With HSE06, we obtain for trigonal F2 Na1 O6 Tl3 V2 (P-3m1) a calculated E_gap of 4.3 eV.
With r2SCAN+U, we obtain for orthorhombic Fe1 Li2 O3 (Fddd) a mass per unit volume of 3.84 g/cm^3 and an E_compound − E_competing phases of 8 meV/atom.
With r2SCAN+U, we obtain for orthorhombic Li2 O3 V1 (Fddd) a FM stabilisation energy against the most favourable competing order of -7.6 meV per magnetic atom.
Calculations on rhombohedral Lu1 N1 S1 Zr1 (R3m) with PBE yield an incompressibility of 150 GPa.
Calculations on rhombohedral Ag3 F12 K5 (R-3) with HSE06 yield a bandgap calculated with the HSE06 hybrid functional of 1.15 eV.
With r2SCAN, we obtain for orthorhombic Hf2 O6 Ra1 Sr1 (Pmma) a volume of 14 Å^3/atom.
Calculations on trigonal Ag1 Cl1 S3 Sc2 (P3m1) with r2SCAN+rVV10 yield a formation energy of -1.7 eV atom⁻¹.
Calculations on tetragonal Cl1 O1 Y1 (P4/nmm) with HSE06+D3 yield a net magnetic moment μ of 0.0 μB per atom.
Calculations on tetragonal As1 Cr1 O4 (I41md) (compare: structure) with RPBE yield a RPBE equilibrium volume of 10.19 Å^3/atom, an E_form (GGA-RPBE) of -1.289 eV atom⁻¹ and a highest RPBE on-site magnetic moment of 2.23 Bohr magnetons. Measurements on As1 Cr1 O4 (phase not stated) find a formation enthalpy of -1062.1 kJ/mol, or -1.8347 eV/atom (298.15 K).
With r2SCANh, we obtain for monoclinic Ag5 Cu1 O8 Pt2 (C2/m) a mass per unit volume of 8.69 g/cm^3.
With PBE, we obtain for monoclinic Au1 I1 O4 (P21/m) (spin-paired calculation) a formation energy of -0.2 eV atom⁻¹.
With optB86b-vdW, we obtain for orthorhombic Br1 Cl1 Sn1 (Amm2) a volume of 27 Å^3/atom.
Calculations on orthorhombic Ni1 Os1 Re2 (Cmcm) with r2SCAN yield an incompressibility of 371 GPa.
Calculations on tetragonal F6 Fe1 V1 (P4/mmm) with r2SCAN+U yield a volume of 14 Å^3/atom.
Calculations on trigonal Cl6 Ti1 V2 (P-31c) with r2SCAN+U+rVV10 (remark: the magnetic order is undecided) yield a largest atomic magnetic moment of 2.46 Bohr magnetons, a saturation magnetic polarisation Js of 0.00 T and a FM stabilisation energy against the most favourable competing order of -15.7 meV per magnetic atom.
Calculations on tetragonal Os3 Ta2 Y1 (P4/mmm) with r2SCAN yield a mass per unit volume of 16.31 g/cm^3, an E_compound − E_competing phases of 36 meV/atom, a cohesive energy of 7.74 eV atom⁻¹ and a DOS(EF) of 0.55 per eV per atom.
With PBE, we obtain for vacancy-ordered double perovskite Rb2TeCl6 (Fm-3m) a volume of 33 Å^3/atom. When it is measured, the volume is 29.66 Å³/atom (diffraction).
Calculations on Tl3NbS4 (P-43m) with HSEsol yield a formation energy of -0.6 eV atom⁻¹.
Calculations on Sc3Ti2AlGe2 (Cmcm) with PBE yield a calculated E_gap of 0.0 eV.
Calculations on trigonal Fe4 Ni11 S16 (P-3m1) with r2SCAN yield a net magnetic moment μ of 0.3 μB per atom.
With r2SCAN+U, we obtain for rhombohedral Ag2 Al1 Cr1 O4 (R-3m) a formation energy of -1.9 eV atom⁻¹.
With r2SCAN, we obtain for rhombohedral As3 Cd4 K1 (R-3m) a mass per unit volume of 5.60 g/cm^3, an E_compound − E_competing phases of -26 meV/atom, a cohesive energy of 2.07 eV atom⁻¹ and a DOS(EF) of 0.01 per eV per atom.
Calculations on tetragonal Bi2 O8 Pd5 (P-4m2) with r2SCAN+rVV10 yield a volume of 13 Å^3/atom.
Calculations on FeGaF6 (R-3) with r2SCAN yield a largest atomic magnetic moment of 4.05 Bohr magnetons, a saturation magnetic polarisation Js of 0.00 T and a FM stabilisation energy against the most favourable competing order of -7 meV per magnetic atom.